Simulation summary

Experimentally, Si2Ti (Fddd) has a formation enthalpy of -171 kJ/mol, or -0.591 eV/atom (solute-solvent drop calorimetry). We ran RPBE on r²SCAN geometries on Si₂Ti in Fddd, #70 and found that its E_form is -0.5 eV/atom. We ran r2SCAN on H_i in a-InGaZnO₄ (quench rate 270 K/ps) (charge +1, as a hydroxyl whose O is bonded to Ga at 1.93 Å, Ga at 2.05 Å, In at 2.57 Å, with the next O 2.33 Å from H) (remark: a learned potential made the glass; this method's wavenumbers just missed their lab check) and found that its ω(O-H), harmonic stretch is 3484 cm^-1, its O-H bond length is 0.982 Å and its Bader charge of H is 0.62 e. When a surface Si atom (bonded to H and 3 O; 1.3 Å below the adsorbate-free surface's top heavy atom) beside reacted SiHCl3 (split into Cl3Si (on O) and H (on Si)) on dried amorphous SiO2, with strained, exposed Si and 1.4 free OH per nm² (coverage 0.69 per nm²) is calculated with r²SCAN ΔSCF on r²SCAN+rVV10 geometries (remark: its lab check passed, but had no case like this; one small patch, and a learned potential made the glass; the surface is metastable, as it has a lower form; other products may be lower), the Si 2p3/2 core-electron binding energy (CEBE) from the adsorbate-free substrate's vacuum level on a scale anchored to one measured line is 108.31 eV, the ΔEB(Si 2p3/2) relative to the substrate line is -0.50 eV, the initial-state part of BE(Si 2p3/2) − BE(substrate Si 2p3/2) is -0.59 eV and the final-state term of ΔEB(Si 2p3/2) relative to the substrate peak is 0.09 eV. We ran harmonic transition-state theory on RPBE//rev-vdW-DF2 on the dissociation step CHNH(a) → CH(a) + NH(a) on the Si-terminated (101̄1) slab of hexagonal MoSi₂ (remark: the barrier may be too low, as DFT didn't follow the whole path) and found that its log10 of the forward rate constant in s⁻¹ at 200 °C is 1.8, its log10 of the forward rate constant in s⁻¹ at 300 °C is 3.8, its log10 of the forward rate constant in s⁻¹ at 400 °C is 5.3 and its 300 °C reverse rate constant per site at unit coverages, log10(k/s⁻¹) is -0.1. We ran harmonic transition-state theory on rev-vdW-DF2 on the formation of TiI₃* and HI* from TiI₄* and H* on the silicon-terminated TiSi(210) surface (indexed with b < c < a) (remark: this method missed its lab check on barriers; probably too high; no saddle, and the path may rise further) and found that its common logarithm of the rate constant of the forward reaction in s⁻¹ per site, at 200 °C and unit coverages is -7.1, its common logarithm of the rate constant of the forward reaction in s⁻¹ per site, at 300 °C and unit coverages is -3.3, its common logarithm of the rate constant of the forward reaction in s⁻¹ per site, at 400 °C and unit coverages is -0.7 and its 300 °C reverse rate constant per site at unit coverages, log10(k/s⁻¹) is 4.6. When (3-aminopropyl)triethoxysilane adsorbed on amorphous Si₃N₄ with surface densities of 4.3 NH₂ and 4.3 NH per nm² (1.16 nm² cell) is calculated with transition-state theory on ωB97M-V//r²SCAN+rVV10 (remark: not checked against measurements; crowded by its periodic images; one patch of a glass that a learned potential made; the slab has a lower form), the Arrhenius parameter Ea of molecular desorption at 250 °C is 1.30 eV, the log10[k_des,mol (s⁻¹)] at 150 °C is 5.2, the log10[k_des,mol (s⁻¹)] at 250 °C is 8.1, the log10[k_des,mol (s⁻¹)] at 350 °C is 10.1 and the log10[k_des,mol (s⁻¹)] at 450 °C is 11.6. When Y on Si's site in diamond cubic Si in Fd-3m (charge 0, spin 1/2, about C1 symmetry, nucleus: Si with 3 Si at 2.30 to 2.34 Å and 1 Y at 2.70 Å, 5.12 Å from the atom with the most spin) is calculated with DD-PBE0 on HSE06 geometries (remark: sensitive to the k-mesh), the net spin within the atom's Voronoi cell is 0.096 electrons. When a Ga atom (with a share of the trapped electrons; neighbours O at 1.89, 1.93, 2.01 and 2.31 Å; nearest metal Zn at 2.73 Å; 1.78 Å from the defect) at an O vacancy (charge 0; the missing O was bonded to 1 In, 1 Ga and 2 Zn; nearest metals In at 1.5 Å, Ga at 1.8 Å, Zn at 1.8 Å, Zn at 2.8 Å and Ga at 3.7 Å) in amorphous phase of In-Ga-Zn-O with 2:1:1 cation stoichiometry is calculated with r2SCAN (remark: not checked against measurements; a learned potential made the glass; with the core hole its sign may differ), the initial-state Ga 1s core-level binding energy shift relative to the Ga average in the defect-free film is 0.54 eV and the initial-state Ga 1s core-level shift (CLS) from the same atom's binding energy in the pristine structure is 0.21 eV. We ran transition-state theory on PBE0-D3(BJ) on the gas-phase reaction In(OiPr)3 + H2O → In(OH)(OiPr)2 + iPrOH (remark: not checked against measurements; the saddle lies below the separated products; the reactants first form a complex; the barrier from the reactants' complex may be much higher) and found that its base-10 logarithm of the per-molecule reaction rate in s⁻¹ at 400 °C and p(co-reactant) = 100 Pa is 6.6. When 4H-SiC (P63mc) with Al on 6.25% of the Si sites (3.0×10²¹ cm⁻³) (periodic array of neutral dopants, site beside 4 C (hexagonal), at the undoped r2SCAN lattice, site symmetry 3m, no spin-orbit coupling) is calculated with r2SCAN (remark: not checked against measurements; another form is close in energy, and other methods may prefer it; the mass is rough, as the band is strongly mixed), the relative band velocity at EF (doped/undoped, with the dopant-array band-folding correction) is 0.81. We ran r²SCAN+rVV10 on the reaction Ge2H6(g) → Ge2H5* + H* (dissociative adsorption; Ge2H5 goes to the Ge atom and H to the Si atom) at the two atoms of one dimer (bare Si and bare Ge) on clean Si(001)-2×1 (2.36 nm² cell) (remark: this method missed its lab check on barriers; a barrierless path may exist) and found that its ΔE‡ (from the adsorbed state) is 0.41 eV, its ΔE‡ measured from the infinitely separated reactants is -0.36 eV, its Ea,rev is 2.10 eV and its Ea,overall (largest energy increase from any state to a later one) is 0.41 eV. When the reaction [C4H9S]* + SiH3(NiPr2) → NiPr2* + [C4H9S]SiH3 (SiH3(NiPr2) = (diisopropylamino)silane) at a full inhibitor layer of butanethiol (bound by BuSH → C4H9S* + ½ H2; 6.1 per nm²) on clean copper (111) surface (1.48 nm² cell) is calculated with rev-vdW-DF2//r²SCAN+rVV10 (remark: not checked against measurements; a surface atom is drawn up, over an unknown barrier; an inhibitor lifts off the surface, over an unknown barrier; from a constrained structure, not a true saddle), the transition-state level, with the zero of energy at the separated reactants is 3.04 eV and the barrier height measured from the adsorbed state is 3.39 eV. We ran RPBE on r²SCAN+rVV10 geometries on a short-circuited Ir(111)/wurtzite Zn₀.₆₇Mg₀.₃₃O(0001)/Ir(111) capacitor (8 cation planes thick, ordered alloy with zigzag chains of the rarer cation, fcc Ir strained to fit the film, abrupt single-domain model) (remark: not checked against measurements; a band edge is near the Fermi level in r2SCAN+rVV10, so carriers may spill into the film) and found that its out-of-plane electric field in the film (negative when opposite to the polarization) is 4.9 MV/cm. We ran rev-vdW-DF2 on r²SCAN+rVV10 geometries on the reaction Si-O + NH3 → Si-NH2 + H-O of one molecule with one Si-O bond in amorphous Al2SiO5 (at one 1.61 Å bond picked for a low transition state, with the attacked Si bonded to 4 O, and the leaving O to 1 Si and 1 Al at an angle of 122° to the bond) (remark: not checked against measurements; a learned potential made the glass; other bonds change too; the search is unsure in glasses with a metal) and found that its insertion energy of the intact molecule from the gas phase to a site beside the bond in the empty glass is -0.62 eV. When H₃PO₄-mediated Si–Ge bond scission in the SiGe model cluster SiH₂(GeH₃)-GeH₃ in water (3 further explicit waters, etchant at 1 mol/L, direct path with no adduct) is calculated with LC-ωPBE-D3(BJ)/SMD//B3LYP-D4 (remark: this method missed its lab check; the change with temperature is unreliable; ωB97M-V's barriers for Ge and SiGe are far above those from measured etch rates), the common logarithm of the transition-state theory (TST) rate per bond per second in 1 molar etchant at 80 °C is -7.9 and the common logarithm of the transition-state theory (TST) rate per bond per second in 1 molar etchant at 160 °C is -5.9. When the NH₂NH adsorbate on the Ru(0001) slab with a pre-existing adlayer of 1.3 Cp rings/nm² (1.59 nm² cell) is calculated with rev-vdW-DF2, the minimum adsorbate–surface N–Ru distance is 2.12 Å, the intra-adsorbate N–H bond length is 1.03 Å and the N-N bond length of the adsorbed species is 1.45 Å.